Relaxed structures from a DFT study of Fe on Pb's site in Pb2ZrTiO6 (R3m)

They can include metastable forms and reference structures, such as a clean host or a free molecule. Learned potentials proposed many of the starting structures, and made any amorphous part.

A periodic cell (FeO36Pb11Ti6Zr6, charge +4), relaxed in r2SCAN with forces of up to 0.34 eV/Å left:
60
Lattice="5.7339 -6.621 -4.7477 -2.867 8.2762 -4.7477 5.7339 6.621 4.7477" pbc="T T T"
O 4.181 2.475 -7.457
Ti 2.888 1.641 -6.185
O 4.237 0.716 -5.259
O 4.267 5.807 -5.294
O 5.916 -1.703 -5.18
O 2.754 3.312 -5.223
O 7.106 5.75 -5.197
O 1.369 5.8 -5.214
Pb 2.938 -1.447 -4.899
Pb 5.976 3.252 -4.931
Pb 0.329 3.343 -4.839
Pb 3.007 8.197 -4.771
Zr 5.679 0.086 -3.814
Zr 3.043 4.867 -3.737
O 3.152 1.811 -2.936
O 5.958 1.86 -2.883
O 8.512 6.753 -2.866
O 1.525 9.136 -2.925
O 4.342 -1.012 -2.797
O 7.341 -0.732 -2.845
O 1.348 4.261 -2.805
O 2.835 6.729 -2.824
O 4.243 9.062 -2.766
O 7.148 9.059 -2.774
O 1.656 -0.459 -2.699
O 0.408 1.681 -2.685
O 7.284 4.229 -2.663
O 4.485 4.135 -2.588
Pb 5.92 6.864 -2.608
Pb 8.499 1.477 -2.486
Pb 0.301 6.545 -2.522
Pb 5.757 -3.207 -2.391
Fe 2.045 1.188 -2.048
Ti 6.025 3.478 -1.65
Ti 2.95 -1.716 -1.532
Ti 8.646 -1.686 -1.478
Ti -0.065 3.406 -1.498
Ti 2.943 8.297 -1.486
O 2.854 0.234 -0.711
O 1.633 2.38 -0.721
O 7.143 7.38 -0.573
O 1.406 7.493 -0.581
O 4.283 12.547 -0.551
O 7.044 2.335 -0.483
O 10.123 2.498 -0.463
O 2.749 9.947 -0.5
O 8.622 -0.051 -0.42
O 4.242 7.476 -0.393
O 5.847 4.786 -0.234
Pb 11.218 -0.062 -0.057
Pb 2.717 5.051 -0.082
Zr 5.658 6.546 0.785
Zr 3.044 11.635 0.837
Zr 8.582 1.762 0.87
Zr 2.732 1.602 1.013
O 2.856 3.449 1.82
O 8.41 3.511 1.92
O 4.44 10.689 1.976
O 4.329 5.801 2.097
Pb 5.75 3.262 2.237

A periodic cell (FeO36Pb11Ti6Zr6, charge -2), relaxed in r2SCAN with forces of up to 0.14 eV/Å left:
60
Lattice="5.7339 -6.621 -4.7477 -2.867 8.2762 -4.7477 5.7339 6.621 4.7477" pbc="T T T"
O 4.293 2.478 -7.617
Ti 2.817 1.64 -6.246
O 4.335 0.889 -5.367
O 5.529 -1.63 -5.291
O 2.964 3.338 -5.318
O 4.392 5.756 -5.312
O 7.223 5.813 -5.346
O 1.454 5.898 -5.258
Pb 5.496 3.321 -4.88
Zr 5.75 0.003 -3.904
Zr 2.761 4.925 -3.877
Zr 8.515 4.975 -3.887
O 4.065 -0.729 -2.909
O 5.531 1.788 -2.88
O 4.434 4.233 -2.943
O 8.7 6.737 -2.865
O 1.557 9 -2.877
O 7.333 9.113 -2.882
O 7.161 -0.883 -2.797
O 1.304 4.116 -2.774
O 7.103 4.094 -2.766
O 2.968 6.616 -2.712
Pb 6.012 -3.421 -2.585
O 4.337 9.116 -2.631
Pb 8.811 1.698 -2.52
Pb 5.457 6.469 -2.501
Pb -0.124 6.681 -2.467
Fe 4.151 0.876 -1.737
Ti 8.662 -1.657 -1.552
Ti 2.941 -1.593 -1.567
Ti 5.709 3.247 -1.547
Ti 0.066 3.297 -1.523
Ti 2.833 8.293 -1.514
O 4.129 2.575 -0.688
O 8.702 0.005 -0.59
O 2.708 0.054 -0.619
O 9.879 2.585 -0.592
O 5.574 4.973 -0.555
O 4.367 12.282 -0.57
O 7.033 2.454 -0.467
O 1.415 7.437 -0.524
O 4.272 7.441 -0.484
O 7.204 7.471 -0.515
O 2.896 9.883 -0.467
O 1.202 2.522 -0.337
Pb 5.92 -0.104 -0.215
Pb 8.712 4.807 -0.176
Pb 5.467 10.029 -0.17
Pb 0.108 0.089 -0.068
Pb 3.024 5.027 -0.134
Zr 2.976 1.637 0.773
Zr 8.602 1.608 0.881
Zr 5.822 6.667 0.854
O 8.642 3.417 1.843
O 4.183 5.749 1.821
O 4.324 10.699 1.849
O 2.836 3.392 1.853
O 7.079 5.58 1.949
O 5.575 8.334 1.996
Pb 5.91 3.459 2.245

A periodic cell (FeO36Pb11Ti6Zr6, charge -2, atomic moments summing to 2.2 μB), relaxed in r2SCAN with forces of up to 0.16 eV/Å left:
60
Lattice="5.7339 -6.621 -4.7477 -2.867 8.2762 -4.7477 5.7339 6.621 4.7477" pbc="T T T"
O 4.26 2.493 -7.617
Ti 2.826 1.642 -6.249
O 4.363 0.91 -5.365
O 5.556 -1.63 -5.343
O 2.987 3.34 -5.326
O 4.348 5.811 -5.279
O 7.196 5.819 -5.331
O 1.463 5.869 -5.265
Pb 5.537 3.3 -4.856
Zr 5.757 -0.024 -3.942
Zr 2.768 4.896 -3.892
Zr 8.52 4.989 -3.897
O 4.077 -0.818 -2.992
O 4.431 4.204 -2.923
O 1.535 9.02 -2.854
O 7.319 9.093 -2.871
O 7.15 -0.891 -2.808
O 5.601 1.739 -2.845
O 1.303 4.097 -2.795
O 7.107 4.097 -2.791
O 2.964 6.64 -2.789
O 8.717 6.731 -2.849
O 4.292 9.067 -2.75
Pb 5.989 -3.401 -2.56
Pb 8.762 1.714 -2.507
Pb 5.498 6.478 -2.483
Pb -0.121 6.668 -2.497
Fe 4.041 0.954 -1.806
Ti 8.647 -1.659 -1.552
Ti 2.935 -1.625 -1.579
Ti 0.067 3.29 -1.543
Ti 5.715 3.269 -1.536
Ti 2.827 8.292 -1.521
O 8.617 0.014 -0.586
O 9.89 2.58 -0.583
O 4.131 2.7 -0.565
O 5.624 5.021 -0.556
O 4.351 12.278 -0.557
O 2.778 0.028 -0.535
O 7.053 2.457 -0.48
O 1.432 7.432 -0.547
O 4.289 7.451 -0.521
O 7.222 7.48 -0.495
O 2.908 9.888 -0.497
O 1.216 2.507 -0.359
Pb 8.712 4.821 -0.181
Pb 5.465 10.023 -0.159
Pb 5.973 -0.163 -0.119
Pb 0.145 0.102 -0.067
Pb 3.033 4.991 -0.125
Zr 2.962 1.661 0.806
Zr 8.622 1.618 0.873
Zr 5.819 6.671 0.857
O 4.172 5.742 1.827
O 4.321 10.691 1.842
O 2.776 3.395 1.919
O 8.582 3.388 1.863
O 7.084 5.618 1.979
O 5.563 8.34 1.985
Pb 5.92 3.456 2.238

A periodic cell (FeO36Pb11Ti6Zr6, charge -1, atomic moments summing to 1 μB), relaxed in r2SCAN with forces of up to 0.13 eV/Å left:
60
Lattice="5.7339 -6.621 -4.7477 -2.867 8.2762 -4.7477 5.7339 6.621 4.7477" pbc="T T T"
O 4.301 2.449 -7.629
Ti 2.819 1.632 -6.246
O 4.34 0.894 -5.359
O 5.531 -1.637 -5.302
O 2.981 3.341 -5.332
O 4.366 5.788 -5.3
O 7.208 5.814 -5.343
O 1.461 5.887 -5.271
Pb 5.499 3.327 -4.867
Zr 5.755 -0.009 -3.933
Zr 2.766 4.894 -3.877
Zr 8.515 4.981 -3.89
O 4.087 -0.761 -2.913
O 4.44 4.222 -2.931
O 1.557 9.011 -2.888
O 7.342 9.112 -2.885
O 7.159 -0.893 -2.821
O 5.534 1.731 -2.808
O 1.296 4.118 -2.778
O 7.103 4.061 -2.783
O 2.977 6.648 -2.803
O 8.692 6.725 -2.849
O 4.318 9.067 -2.722
Pb 5.969 -3.391 -2.558
Pb 8.779 1.708 -2.511
Pb 5.467 6.51 -2.505
Pb -0.138 6.682 -2.503
Fe 4.087 0.895 -1.794
Ti 2.927 -1.635 -1.569
Ti 8.646 -1.649 -1.544
Ti 0.067 3.292 -1.526
Ti 5.734 3.303 -1.519
Ti 2.827 8.302 -1.522
O 4.171 2.549 -0.667
O 2.803 0.048 -0.61
O 8.628 0.006 -0.565
O 9.889 2.572 -0.591
O 4.366 12.298 -0.559
O 7.045 2.472 -0.464
O 5.599 4.969 -0.544
O 1.429 7.424 -0.545
O 4.272 7.423 -0.521
O 7.201 7.473 -0.514
O 2.914 9.886 -0.499
O 1.21 2.512 -0.345
Pb 8.718 4.83 -0.18
Pb 5.953 -0.153 -0.112
Pb 0.113 0.101 -0.058
Pb 3.003 5.053 -0.111
Pb 5.473 10.017 -0.139
Zr 2.958 1.67 0.797
Zr 8.619 1.629 0.879
Zr 5.823 6.674 0.866
O 4.174 5.765 1.835
O 4.315 10.701 1.847
O 2.837 3.398 1.881
O 8.642 3.417 1.865
O 7.083 5.597 1.966
O 5.569 8.35 1.975
Pb 5.879 3.468 2.24

A periodic cell (FeO36Pb11Ti6Zr6, charge -1, atomic moments summing to 3 μB), relaxed in r2SCAN with forces of up to 0.26 eV/Å left:
60
Lattice="5.7339 -6.621 -4.7477 -2.867 8.2762 -4.7477 5.7339 6.621 4.7477" pbc="T T T"
O 4.309 2.377 -7.604
Ti 2.834 1.632 -6.245
O 5.564 -1.67 -5.287
O 4.321 0.86 -5.336
O 2.958 3.345 -5.345
O 1.475 5.842 -5.308
O 4.351 5.803 -5.264
O 7.195 5.806 -5.341
Pb 2.961 -1.711 -4.858
Pb 5.57 3.353 -4.873
Pb 3.044 8.127 -4.767
Zr 5.793 -0.028 -3.964
Zr 2.767 4.872 -3.857
Zr 8.526 5 -3.887
O 3.011 -3.197 -2.892
O 4.169 -0.746 -2.862
O 5.684 1.763 -2.897
O 4.409 4.16 -2.914
O 8.663 6.74 -2.861
O 1.534 8.985 -2.909
O 7.346 9.143 -2.889
O 7.23 -0.896 -2.844
O 1.267 4.093 -2.81
O 7.077 4.128 -2.827
O 2.976 6.644 -2.835
O 4.278 9.039 -2.797
Pb 5.699 -3.364 -2.478
Pb 8.757 1.759 -2.494
Pb 5.541 6.477 -2.463
Pb -0.103 6.777 -2.514
Fe 4.021 1.088 -1.923
Ti 5.739 3.265 -1.553
Ti 2.851 -1.653 -1.527
Ti 8.582 -1.644 -1.533
Ti 0.054 3.298 -1.499
Ti 2.842 8.308 -1.513
O 2.815 -0.004 -0.568
O 8.607 -0.002 -0.552
O 9.941 2.511 -0.594
O 5.613 5.008 -0.567
O 1.428 7.422 -0.596
O 4.361 12.338 -0.558
O 7.094 2.489 -0.498
O 4.211 2.587 -0.549
O 4.271 7.456 -0.514
O 7.191 7.474 -0.531
O 2.88 9.908 -0.539
O 1.247 2.479 -0.37
Pb 0.039 0.112 -0.06
Pb 3.036 4.987 -0.094
Pb 5.544 9.943 -0.064
Zr 2.892 1.682 0.811
Zr 8.601 1.65 0.863
Zr 5.821 6.646 0.859
O 4.288 10.653 1.844
O 2.9 3.382 1.921
O 7.175 5.585 1.903
O 4.249 5.706 1.852
O 5.59 8.354 1.925
Pb 5.676 3.46 2.247

A periodic cell (FeO36Pb11Ti6Zr6, charge +1, atomic moments summing to 2.9 μB), relaxed in r2SCAN:
60
Lattice="5.7339 -6.621 -4.7477 -2.867 8.2762 -4.7477 5.7339 6.621 4.7477" pbc="T T T"
O 4.331 2.332 -7.635
Ti 2.823 1.616 -6.241
O 4.313 0.818 -5.372
O 2.964 3.329 -5.332
O 4.373 5.759 -5.298
O 7.198 5.789 -5.341
O 1.475 5.863 -5.3
O 5.532 -1.683 -5.229
Pb 2.961 -1.614 -4.886
Pb 5.494 3.399 -4.893
Pb 3.047 8.118 -4.74
Zr 5.851 -0.036 -4.022
Zr 8.52 4.984 -3.891
Zr 2.774 4.877 -3.835
O 3.068 -3.155 -2.869
O 7.245 -0.899 -2.856
O 4.439 4.196 -2.905
O 2.994 6.669 -2.856
O 1.562 9.013 -2.915
O 7.341 9.145 -2.881
O 4.149 -0.601 -2.842
O 5.461 1.673 -2.831
O 7.093 3.976 -2.829
O 1.274 4.122 -2.771
O 8.61 6.705 -2.844
O 4.316 9.013 -2.792
Pb -0.158 6.752 -2.576
Pb 5.694 -3.359 -2.463
Pb 8.772 1.781 -2.508
Pb 5.497 6.624 -2.496
Fe 4.022 0.98 -1.904
Ti 2.815 -1.74 -1.537
Ti 8.584 -1.618 -1.52
Ti 0.069 3.286 -1.477
Ti 5.79 3.37 -1.541
Ti 2.85 8.346 -1.526
O 2.91 0.098 -0.718
O 4.201 2.393 -0.735
O 9.948 2.478 -0.595
O 1.449 7.438 -0.574
O 2.924 9.924 -0.557
O 8.624 -0.028 -0.497
O 7.084 2.487 -0.492
O 5.617 4.915 -0.519
O 4.282 7.418 -0.525
O 7.191 7.442 -0.523
O 4.383 12.408 -0.476
O 1.251 2.505 -0.34
Pb 3.021 5.074 -0.086
Pb 5.567 9.925 -0.016
Zr 2.859 1.687 0.826
Zr 8.601 1.685 0.856
Zr 5.826 6.66 0.906
O 3.007 3.386 1.867
O 7.176 5.571 1.908
O 4.249 5.736 1.876
O 5.623 8.369 1.94
O 4.278 10.659 1.867
Pb 5.588 3.444 2.217
Pb 5.696 6.715 4.688

A periodic cell (FeO36Pb11Ti6Zr6, charge +1, atomic moments summing to 4.8 μB), relaxed in r2SCAN:
60
Lattice="5.7339 -6.621 -4.7477 -2.867 8.2762 -4.7477 5.7339 6.621 4.7477" pbc="T T T"
O 4.319 2.342 -7.625
Ti 2.825 1.621 -6.242
O 4.314 0.826 -5.348
O 2.963 3.327 -5.33
O 1.471 5.838 -5.309
O 4.357 5.772 -5.291
O 7.195 5.793 -5.331
O 5.555 -1.686 -5.245
Pb 2.987 -1.613 -4.866
Pb 5.521 3.366 -4.866
Pb 3.006 8.151 -4.719
Zr 5.862 -0.042 -4.008
Zr 8.522 4.987 -3.885
Zr 2.783 4.878 -3.85
O 3.038 -3.167 -2.863
O 7.256 -0.914 -2.862
O 4.159 -0.643 -2.864
O 4.413 4.16 -2.892
O 2.996 6.687 -2.895
O 1.557 9.014 -2.904
O 7.328 9.126 -2.876
O 5.51 1.685 -2.846
O 7.084 4 -2.83
O 1.282 4.112 -2.786
O 8.626 6.705 -2.837
O 4.292 9.006 -2.827
Pb -0.161 6.752 -2.57
Pb 5.689 -3.339 -2.454
Pb 8.763 1.779 -2.494
Pb 5.511 6.626 -2.501
Fe 3.861 1.077 -2.027
Ti 2.815 -1.736 -1.524
Ti 8.575 -1.622 -1.509
Ti 0.073 3.288 -1.489
Ti 5.799 3.367 -1.526
Ti 2.852 8.34 -1.513
O 2.915 0.059 -0.67
O 4.223 2.419 -0.693
O 9.965 2.47 -0.589
O 1.453 7.427 -0.584
O 2.917 9.918 -0.551
O 8.604 -0.023 -0.506
O 7.103 2.496 -0.499
O 5.63 4.929 -0.523
O 4.286 7.419 -0.544
O 7.197 7.452 -0.514
O 4.373 12.395 -0.481
O 1.286 2.484 -0.384
Pb -0.019 0.1 -0.06
Pb 3.031 5.036 -0.08
Pb 5.573 9.935 -0.018
Zr 2.863 1.682 0.839
Zr 8.605 1.685 0.857
Zr 5.822 6.656 0.897
O 2.994 3.38 1.886
O 7.196 5.621 1.924
O 4.254 5.723 1.872
O 5.628 8.368 1.929
O 4.283 10.657 1.869
Pb 5.583 3.452 2.226

A periodic cell (FeO36Pb11Ti6Zr6, charge +3, atomic moments summing to 2.8 μB), relaxed in r2SCAN with forces of up to 0.17 eV/Å left:
60
Lattice="5.7339 -6.621 -4.7477 -2.867 8.2762 -4.7477 5.7339 6.621 4.7477" pbc="T T T"
O 4.182 2.486 -7.463
Ti 2.905 1.641 -6.174
O 4.248 0.724 -5.272
O 4.27 5.821 -5.284
O 5.913 -1.67 -5.191
O 2.768 3.329 -5.246
O 1.39 5.81 -5.216
O 7.135 5.768 -5.235
Pb 6.041 3.214 -4.973
Pb 2.897 -1.446 -4.826
Pb 0.336 3.308 -4.797
Pb 2.972 8.177 -4.78
Pb 8.328 8.231 -4.772
Zr 5.657 0.099 -3.807
Zr 3.057 4.832 -3.738
O 5.986 1.88 -2.906
O 8.519 6.767 -2.885
O 1.534 9.165 -2.914
O 4.343 -1.025 -2.797
O 7.322 -0.718 -2.842
O 1.643 -0.523 -2.762
O 0.351 1.717 -2.756
O 3.11 1.75 -2.841
O 1.352 4.279 -2.806
O 2.828 6.729 -2.843
O 4.246 9.058 -2.781
O 7.159 9.055 -2.811
O 7.249 4.258 -2.707
Pb 5.925 6.862 -2.62
Pb 8.496 1.455 -2.486
O 4.481 4.172 -2.539
Pb 0.309 6.528 -2.53
Pb 5.75 -3.227 -2.386
Fe 1.91 1.114 -1.949
Ti 6.019 3.486 -1.671
Ti 2.962 -1.691 -1.494
Ti 8.641 -1.695 -1.484
Ti -0.044 3.404 -1.473
Ti 2.95 8.286 -1.508
O 1.625 2.441 -0.663
O 2.889 0.17 -0.645
O 7.133 7.405 -0.594
O 1.397 7.52 -0.588
O 4.298 12.517 -0.551
O 7.081 2.351 -0.509
O 2.758 9.947 -0.499
O 8.658 -0.039 -0.443
O 10.146 2.509 -0.442
O 4.25 7.464 -0.437
O 5.877 4.797 -0.247
Pb 2.692 5.01 -0.077
Zr 5.653 6.549 0.779
Zr 3.058 11.636 0.848
Zr 8.573 1.777 0.864
Zr 2.734 1.592 0.991
O 2.858 3.446 1.831
O 8.433 3.5 1.928
O 4.3 5.795 2.044
O 4.448 10.71 1.994
Pb 5.764 3.296 2.262

A periodic cell (FeO36Pb11Ti6Zr6, charge +3, atomic moments summing to 2.9 μB), relaxed in r2SCAN with forces of up to 0.12 eV/Å left:
60
Lattice="5.7339 -6.621 -4.7477 -2.867 8.2762 -4.7477 5.7339 6.621 4.7477" pbc="T T T"
O 4.278 2.363 -7.559
Ti 2.854 1.658 -6.213
O 4.183 0.678 -5.283
O 2.95 3.29 -5.318
O 1.321 5.566 -5.289
O 7.148 5.659 -5.324
O 4.301 5.908 -5.264
O 6.156 -1.655 -5.233
O 4.415 -4.002 -5.146
Pb 5.834 3.174 -4.896
Zr 2.887 5.039 -4.05
Zr 8.667 4.93 -3.867
Zr 5.568 0.049 -3.849
O 7.358 -0.609 -2.884
O 5.738 1.796 -2.886
O 7.055 4.082 -2.878
O 2.606 6.731 -2.941
O 8.422 6.707 -2.887
O 4.301 -1.062 -2.769
O 1.617 3.86 -2.791
O 7.316 9.155 -2.832
O 1.617 9.262 -2.827
O 4.198 4.078 -2.659
O -1.203 4.272 -2.741
O 4.345 8.85 -2.735
Pb 5.589 -3.406 -2.622
Pb 8.548 1.505 -2.54
Pb 0.042 6.614 -2.487
Pb 5.826 6.554 -2.454
Fe 2.917 3.186 -1.723
Ti -0.08 3.244 -1.571
Ti 8.669 -1.715 -1.457
Ti 2.86 -1.592 -1.463
Ti 5.893 3.312 -1.532
Ti 2.833 8.264 -1.522
O 1.614 2.411 -0.721
O 8.817 -0.018 -0.578
O 4.213 2.567 -0.62
O 1.28 7.641 -0.578
O 6.987 7.573 -0.592
O 7.143 2.38 -0.533
O 5.951 4.922 -0.527
O 3.99 7.046 -0.482
O 3.034 9.826 -0.451
O 4.242 12.452 -0.529
O 3.061 -0.163 -0.322
Pb 5.773 9.925 -0.23
Pb 5.635 -0.004 -0.069
Pb 8.548 4.869 0.002
Pb 2.848 14.804 -0.037
Pb 2.719 5.202 0.164
Zr 2.859 1.61 0.897
Zr 8.585 1.561 0.892
Zr 5.814 6.637 0.911
O 2.671 3.499 1.779
O 4.27 5.6 1.844
O 8.476 3.318 1.899
O 7.27 5.743 1.949
O 5.524 8.381 1.91
Pb 5.829 3.38 2.242

A periodic cell (FeO36Pb11Ti6Zr6, charge +3, atomic moments summing to 2.9 μB), relaxed in r2SCAN with forces of up to 0.14 eV/Å left:
60
Lattice="5.7339 -6.621 -4.7477 -2.867 8.2762 -4.7477 5.7339 6.621 4.7477" pbc="T T T"
O 4.163 2.446 -7.724
Ti 3.02 1.746 -6.399
O 4.56 1.091 -5.389
O 5.519 -1.616 -5.317
O 2.884 3.348 -5.339
O 4.409 5.719 -5.245
O 7.244 5.897 -5.248
O 1.572 6.029 -5.246
O -1.191 5.673 -5.135
Pb 5.729 3.368 -4.911
O 1.899 0.685 -4.553
Zr 5.648 0.106 -3.9
Zr 2.864 4.855 -3.851
Zr 8.628 5.006 -3.896
O 3.829 -0.429 -2.976
O 7.082 -1.045 -2.886
O 3.1 6.708 -2.868
O 1.411 8.894 -2.919
O 4.153 9.224 -2.883
Fe 2.206 0.454 -2.777
O 5.885 1.759 -2.789
O 1.287 4.146 -2.818
O 4.473 4.137 -2.83
O 7.207 4.076 -2.832
O 3.142 -3.23 -2.741
Pb 5.579 6.514 -2.742
O 7.164 8.873 -2.709
Pb 5.924 -3.317 -2.552
O 0.609 1.31 -2.532
Pb 8.494 1.819 -2.509
O 8.702 6.547 -2.539
Pb 0.04 6.732 -2.499
Ti 2.833 8.304 -1.565
Ti 2.955 -1.862 -1.483
Ti 8.602 -1.647 -1.483
Ti 5.708 3.262 -1.549
Ti 0.037 3.411 -1.462
O 2.548 0.2 -0.945
O 10.194 2.27 -0.551
O 5.861 5.061 -0.615
O 2.771 9.962 -0.648
O 8.507 -0.058 -0.475
O 7.309 2.607 -0.542
Pb 8.442 4.958 -0.468
O 1.553 7.335 -0.535
O 4.426 7.676 -0.543
O 4.498 2.53 -0.365
O 1.429 2.83 -0.304
Pb 5.854 -0.041 -0.093
Pb 2.654 4.961 -0.091
Pb 5.684 9.968 -0.147
Zr 2.891 1.684 0.659
Zr 5.513 6.552 0.704
Zr 8.653 1.655 0.89
O 4.349 10.371 1.828
O 7.111 5.488 1.94
O 4.151 5.799 1.911
O 3.017 3.289 1.967
Pb 5.525 3.188 2.163
Pb 5.629 6.737 4.415

A periodic cell (FeO36Pb11Ti6Zr6, charge +2, atomic moments summing to 3.8 μB), relaxed in r2SCAN:
60
Lattice="5.7339 -6.621 -4.7477 -2.867 8.2762 -4.7477 5.7339 6.621 4.7477" pbc="T T T"
O 4.236 2.411 -7.507
Ti 2.878 1.681 -6.213
O 5.758 -1.663 -5.271
O 4.215 0.784 -5.25
O 2.771 3.321 -5.313
O 1.37 5.689 -5.267
O 7.19 5.833 -5.299
O 4.342 5.848 -5.234
Pb 5.915 3.143 -4.894
Pb 8.434 8.189 -4.809
Pb 2.903 -1.69 -4.716
Zr 2.889 5.059 -4.045
Zr 8.642 4.955 -3.88
Zr 5.652 0.018 -3.838
O 7.346 -0.737 -2.889
O 5.84 1.801 -2.875
O 2.695 6.745 -2.895
O 8.472 6.725 -2.865
O 7.254 9.112 -2.871
O 1.553 9.216 -2.88
O 4.294 -0.97 -2.751
O 1.562 3.933 -2.758
O -1.262 4.208 -2.826
O 6.987 4.208 -2.835
O 4.147 3.972 -2.719
O 4.246 9.029 -2.702
Pb 5.416 -3.39 -2.604
Pb 8.655 1.455 -2.531
Pb -0.01 6.634 -2.451
Pb 5.872 6.564 -2.447
Fe 2.856 3.135 -1.759
Ti 8.6 -1.719 -1.492
Ti 2.798 -1.587 -1.452
Ti -0.139 3.335 -1.517
Ti 5.862 3.322 -1.544
Ti 2.87 8.247 -1.53
O 1.545 2.485 -0.674
O 4.157 2.481 -0.682
O 8.716 0.016 -0.565
O 1.305 7.541 -0.594
O 7.047 7.512 -0.594
O 7.087 2.486 -0.469
O 10.065 2.537 -0.472
O 5.696 4.958 -0.531
O 4.12 7.354 -0.452
O 2.744 9.913 -0.484
O 4.268 12.387 -0.546
O 2.978 -0.142 -0.319
Pb 5.797 9.871 -0.152
Pb 5.48 0.011 -0.112
Pb 2.962 5.231 0.091
Zr 2.784 1.638 0.916
Zr 8.51 1.583 0.878
Zr 5.853 6.669 0.921
O 8.665 3.361 1.888
O 2.915 3.455 1.884
O 7.288 5.729 1.946
O 4.254 5.795 1.894
O 5.594 8.418 1.88
Pb 5.668 3.283 2.276

A periodic cell (FeO36Pb11Ti6Zr6, charge +3, atomic moments summing to 3 μB), relaxed in r2SCAN with forces of up to 0.14 eV/Å left:
60
Lattice="5.7339 -6.621 -4.7477 -2.867 8.2762 -4.7477 5.7339 6.621 4.7477" pbc="T T T"
O 4.259 2.43 -7.475
Ti 2.878 1.672 -6.217
O 5.649 -1.657 -5.272
O 2.714 3.307 -5.304
O 4.28 5.841 -5.35
O 4.163 0.772 -5.218
O 1.347 5.66 -5.243
O 7.128 5.818 -5.244
Pb 0.104 3.293 -4.975
Pb 5.911 3.136 -4.946
Pb 8.445 8.185 -4.793
Pb 2.984 -1.699 -4.743
Zr 2.901 5.056 -4.053
Zr 5.679 -0.002 -3.894
Zr 8.629 4.936 -3.883
O 7.462 -0.755 -3.083
O 5.884 1.793 -2.865
O 8.478 6.726 -2.869
O 2.71 6.777 -2.929
O 7.244 9.087 -2.893
O 1.59 9.263 -2.905
O 1.636 -0.859 -2.801
O 4.384 -0.984 -2.711
O 1.545 4.025 -2.702
O 4.133 3.991 -2.708
O 6.988 4.252 -2.716
Pb 5.449 -3.371 -2.622
Pb 8.734 1.473 -2.608
O 4.293 9.05 -2.575
Pb -0.033 6.594 -2.51
Pb 5.887 6.553 -2.474
Fe 2.825 3.228 -1.707
Ti 5.846 3.244 -1.579
Ti 2.822 8.226 -1.573
Ti 8.623 -1.682 -1.455
Ti 2.806 -1.619 -1.452
Ti -0.156 3.333 -1.521
O 4.125 2.459 -0.714
O 1.202 7.591 -0.678
O 8.614 0.002 -0.558
O 1.526 2.539 -0.635
O 7.007 7.484 -0.623
O 10.034 2.515 -0.492
O 4.261 12.391 -0.54
O 7.003 2.499 -0.384
O 5.48 4.945 -0.425
O 3.961 7.262 -0.357
O 2.673 9.888 -0.443
O 2.99 -0.155 -0.303
Pb 5.465 0.001 -0.196
Pb 3.264 5.168 0.189
Zr 2.794 1.609 0.875
Zr 8.498 1.586 0.885
Zr 5.943 6.701 0.973
O 3.042 3.51 1.785
O 8.688 3.362 1.901
O 5.623 8.444 1.879
O 4.437 10.807 1.923
O 4.338 5.851 2.014
Pb 5.686 3.219 2.244

A periodic cell (FeO36Pb11Ti6Zr6, charge +3, atomic moments summing to 2.8 μB), relaxed in r2SCAN with forces of up to 0.12 eV/Å left:
60
Lattice="5.7339 -6.621 -4.7477 -2.867 8.2762 -4.7477 5.7339 6.621 4.7477" pbc="T T T"
O 4.188 2.48 -7.46
Ti 2.901 1.645 -6.176
O 4.244 0.716 -5.272
O 4.261 5.822 -5.302
O 5.912 -1.678 -5.184
O 2.768 3.324 -5.245
O 1.38 5.798 -5.215
O 7.115 5.751 -5.218
Pb 6.012 3.239 -4.96
Pb 2.901 -1.433 -4.837
Pb 0.333 3.312 -4.8
Pb 2.979 8.192 -4.778
Pb 8.329 8.227 -4.773
Zr 5.657 0.103 -3.809
Zr 3.054 4.843 -3.749
O 7.328 -0.717 -2.85
O 5.994 1.881 -2.907
O 8.518 6.768 -2.889
O 1.539 9.168 -2.917
O 4.35 -1.027 -2.791
O 1.649 -0.52 -2.769
O 0.356 1.719 -2.761
O 3.124 1.75 -2.823
O 1.362 4.279 -2.797
O 2.833 6.731 -2.845
O 4.249 9.061 -2.776
O 7.161 9.057 -2.806
O 7.287 4.244 -2.664
O 4.524 4.182 -2.605
Pb 5.914 6.865 -2.625
Pb 8.497 1.461 -2.49
Pb 0.311 6.529 -2.531
Pb 5.746 -3.214 -2.395
Fe 1.911 1.113 -1.946
Ti 6.023 3.485 -1.665
Ti 2.959 -1.694 -1.497
Ti 8.643 -1.693 -1.488
Ti -0.043 3.403 -1.477
Ti 2.943 8.288 -1.5
O 1.623 2.439 -0.658
O 2.885 0.167 -0.64
O 7.134 7.392 -0.596
O 1.398 7.507 -0.592
O 4.289 12.524 -0.553
O 7.06 2.34 -0.493
O 10.14 2.507 -0.451
O 2.752 9.943 -0.492
O 8.65 -0.042 -0.439
O 4.246 7.468 -0.425
O 5.847 4.787 -0.246
Pb 2.682 5.012 -0.085
Zr 5.649 6.546 0.778
Zr 3.056 11.634 0.845
Zr 8.577 1.777 0.864
Zr 2.735 1.593 0.994
O 2.861 3.449 1.83
O 8.432 3.499 1.93
O 4.461 10.716 1.983
O 4.311 5.797 2.064
Pb 5.766 3.283 2.258
